tetragonal Ga2SSe2 (I41md, #109), at 2 GPa by r2SCAN meta-GGA → volume 25.9 Å³ per atom
rhombohedral LiAg2BiCl6 (R3, #146) by r2SCAN meta-GGA → volume 24.3 Å³ per atom
BeAs2 (C2/c), at 12 GPa by HSE06 hybrid DFT → calculated energy band gap 0.92 eV
chalcopyrite CuBSe2 (I-42d, #122) by HSE06 hybrid DFT → volume 17.0 Å³ per atom
tetragonal CuMn2Al3 (P4/mmm, #123) by DFT (PBEsol) → volume 12.7 Å³ per atom
triclinic ZnIn2S2TeSe (P1, #1) by PBEsol+U → volume 26.4 Å³ per atom
monoclinic Cu2GeTe3 (Cc, #9) by HSE06 hybrid DFT (remark: doubtful: it includes the strain energy of another functional's geometry) → enthalpy of formation -0.19 eV/atom; vs measured: Cu2GeTe3 (phase not stated): formation enthalpy -0.159 eV/atom (298 K, EMF)
rhombohedral CuAl (R-3m, #166) by r2SCAN meta-GGA → volume 13.3 Å³ per atom; vs measured: CuAl (C2/m): volume 14.03 Å³/atom (diffraction)
La4NiPdN4 (Cmmm), +2.4% biaxial strain in the (001) plane by DFT (PBEsol) → volume 17.5 Å³ per atom
monoclinic FrAgCu2S2 (C2/m, #12) by BEEF-vdW → electron band mass 0.64 mₑ
cubic ZnO2, -1.5% uniaxial strain along [111] by HSE06 hybrid DFT → calculated Eg^dir 4.600 eV, E(ε) − E(0) 1.439 meV atom⁻¹, uniaxial normal stress (compression negative) -2.805 GPa
triclinic C20H16Cl4Cu4N4 (P-1, #2) by HSE06+D3(BJ) (remark: without LO-TO splitting) → highest optical phonon frequency at Γ 3244 cm⁻¹
trigonal BiSeBr (P3m1, #156) by vdW-DF3-opt2 → calculated Eg^dir 1.224 eV; vs measured: BiSeBr (Pnma): smallest direct gap 1.54 eV (film, room-temperature photoluminescence peak)
monoclinic Pt2AgAuGa4 (Pm, #6), +1% biaxial strain in the (010) plane by DFT (PBEsol) → volume 16.5 Å³ per atom
tetragonal TeBr4 (I41/amd, #141) by PBE0@PBE → calculated Eg^dir 3.924 eV
In6PAs2Sb3 (Cm) by r2SCAN meta-GGA → lattice parameter a 23.15 Å, lattice parameter b 4.454 Å, c 7.722 Å, density 5.465 g/cm³, average nearest-neighbor distance 2.670 Å, angle β between the conventional lattice vectors a and c 109.5 °